First-principles data

formula	symmetry	functional	computed E_g [eV]	measured
tetragonal bismuth indium oxide (BiInO4)	I4_1md	HSE06	0.59	-
rhombohedral AlGeSe	R-3m	HSE06	1.36	-
tetragonal sodium indium telluride (NaInTe2)	I4/mcm	HSE06	1.34	-
monoclinic InSbSe	Pm	HSE06	1.35	-
Sr2Mg2As3	C2/m	HSE06	0.99	-
Mo2O(PO4)2	Pnma	r²SCAN+U	1.27	-
orthorhombic bismuth cadmium vanadium oxide (BiCd2VO6)	Cmc2_1	HSE06	3.56	band gap 2.78 eV (powder, 295 K, diffuse reflectance)
orthorhombic barium nickel oxide (BaNiO2)	Cmcm	r²SCAN+U	1.71	-